Calculated properties

compound  space group  case  expt.  theory  remark  result
BaBe2ZnB2O6F2  P-3, trigonal  2 GPa  -  r²SCAN  -  calculated band gap 6.10 eV
BaGaSiF  P4/nmm, tetragonal  -  -  LDA  -  ΔE_f -1.80 eV per atom
La6InGa  P-6m2, hexagonal  -  -  PET-MAD-S 1.6 (machine-learned potential)  -  ΔE_f -0.36 eV per atom
Ba2Ir3O8  C2/m, monoclinic  (001) biaxial strain, ε = -1.2%  -  r²SCAN  -  volume 15.0 A^3/atom
Mo3Rh4Ni  Cmm2, orthorhombic  -  -  PBEsol  -  volume 13.9 A^3/atom
carbon dioxide (CO2)  R-3c, rhombohedral  -  -  TASK  -  electron band mass 2.71 m_0
C10H8  P21/c  at 1.5 GPa  -  LDA  -  hole effective mass (harmonic mean over directions) 2.126 m_0
Cu3AsS3Se  Ama2, orthorhombic  -  -  PET-OMat-S (machine-learned potential)  -  G_Hill 27.66 GPa; VRH-averaged elastic modulus E 73.34 GPa; ω_max(Γ) of the simulation cell 309.3 1/cm; E − E(Cm ordering) 3.047 meV atom⁻¹; Poisson's ratio (Voigt–Reuss–Hill average) 0.326; polycrystalline longitudinal elastic wave velocity v_l 4.769 km/s
AlGa3O6  R3, rhombohedral  -  Al0.5Ga1.5O3 (alloy, monoclinic beta, C2/m): band gap = 5.15 eV (film, XPS energy loss onset)  r²SCAN  -  calculated band gap 4.12 eV
BaCaAg2As2  P-3m1, trigonal  -  -  PET-OMat-S (machine-learned potential)  -  G_Hill 27.26 GPa; VRH-averaged elastic modulus E 68.90 GPa; elastic constant C11 113.1 GPa; elastic constant C12 42.89 GPa; elastic constant C13 27.31 GPa; elastic constant C33 53.39 GPa
TeAsI  P21/m, monoclinic  (100) biaxial strain, ε = +2.4%  -  HSE06+D3  -  first-shell As bond distance (max.) 3.262 Å; (100) out-of-plane strain -2.743 %
SrRh6Sn3As  P-6m2, hexagonal  under +6.75% shear between [11-20] and [1-100]  -  v2-sregTM  -  electronic density of states near the Fermi level (within about 0.4 eV) 0.457 states/eV per atom
Pd5Ag2As  I4/mmm  -0.75% biaxial strain in the (110) plane  -  MACE-MPA-0 (machine-learned potential)  doubtful: it relaxed to a cell whose proportions differ from the given one's by over 8%  strain energy 0.672 meV atom⁻¹; mean in-plane stress σ_∥ (positive = tensile) -0.859 GPa
Mg6RuS6O2  I4/mmm, tetragonal  -  -  PET-OMat-S (machine-learned potential)  -  G_Hill 47.41 GPa; VRH-averaged elastic modulus E 115.6 GPa; elastic constant C11 127.0 GPa; elastic constant C12 34.98 GPa; elastic constant C13 28.84 GPa; elastic constant C33 184.5 GPa
WV2C  Cmcm, orthorhombic  ε_[100] = +1%, uniaxial  -  PBEsol  -  volume 11.1 A^3/atom
Li3NbO4  P2/c  -  -  PET-OMAD-S (machine-learned potential)  -  G_Hill 54.76 GPa; VRH-averaged elastic modulus E 137.2 GPa; Poisson's ratio (Voigt–Reuss–Hill average) 0.253; polycrystalline longitudinal elastic wave velocity v_l 6.438 km/s; speed of sound (shear waves, polycrystal) 3.701 km/s; Debye temperature from elastic constants 583.4 K
alpha-TiAu  -  +3% equibiaxial strain in (110), other strain components zero  -  PBEsol  -  electronic density of states near the Fermi level (within about 0.2 eV) 0.554 states/eV per atom; average electron speed at the Fermi level 3.867 10⁵ m/s; strain energy 31.63 meV atom⁻¹; mean in-plane stress σ_∥ (positive = tensile) 9.749 GPa
Co2GaGe  Fm-3m, cubic  -  -  r²SCAN  -  net magnetic moment μ 0.35 μB per atom
AgGaSnSe4  Imma, orthorhombic  -  AgGaSnSe4 (tetragonal): band gap = 1.7 eV  HSE06  doubtful  calculated band gap 0.60 eV
Mg3Ga3Si2SbO14  P321, trigonal  -  -  MACE-MPA-0+D3(BJ) (machine-learned potential)  -  minimum optical phonon frequency ω_min at the Γ point (imaginary modes negative) -136.3 1/cm
Ca2IrO4  I4/mmm, tetragonal  -  Ca2IrO4 (P-62m): volume = 11.70 Å³/atom (diffraction)  r2SCAN+D3(BJ)  -  volume 12.6 A^3/atom
CuAlS2  Pmn21  -  CuAlS2 (chalcopyrite, I-42d): band gap = 3.5 eV (298 K)  HSE06  -  calculated lowest direct bandgap 1.387 eV
BeMnO2  I-42d, tetragonal  -  -  TM  not the ground state; doubtful  hole effective mass (harmonic mean over directions) 2.659 m_0
CaFeSi2  Cmcm  -  -  PBEsol  -  net magnetic moment μ 0.00 μB per atom
Ba3IrO6  Fm-3m, cubic  -  -  r²SCAN  -  cell parameter a 8.815 Å; mass per unit volume 6.791 g/cm^3; mean nearest-neighbor separation 2.224 Å
Hf2Ti2IrCu  P4/mmm, tetragonal  -  -  r²SCAN  -  electronic density of states near the Fermi level (within about 0.2 eV) 0.433 states/eV per atom
MgMn2Rh3  P4/mmm  -  -  vdW-DF2  -  calculated band gap 0.00 eV
Sn3S3Se2Te  P3m1, trigonal  -  -  rev-vdW-DF2  -  electronic density of states near the Fermi level (within about 0.2 eV) 0.224 states/eV per atom
ZrTi5Ga2O2  Amm2, orthorhombic  using the Hf5ZrGa2O2 cell parameters  -  r²SCAN  -  mean nearest-neighbor separation 2.321 Å; average distance from the Ti site to its 2 nearest neighbors 2.200 Å
PuCo2Si2  Fmmm, orthorhombic  ε_[100] = +2.25%, uniaxial  -  r²SCAN  -  calculated band gap 0.00 eV
PtAu5  P-62m, hexagonal  ε_[1-100] = -1%, uniaxial  -  PBEsol  -  electronic density of states near the Fermi level (within about 0.2 eV) 0.331 states/eV per atom; uniaxial stress (tension positive) -1.702 GPa
RhSeBr  P3m1  on the lattice of RhTeBr  -  HSE06  -  calculated lowest direct bandgap 2.064 eV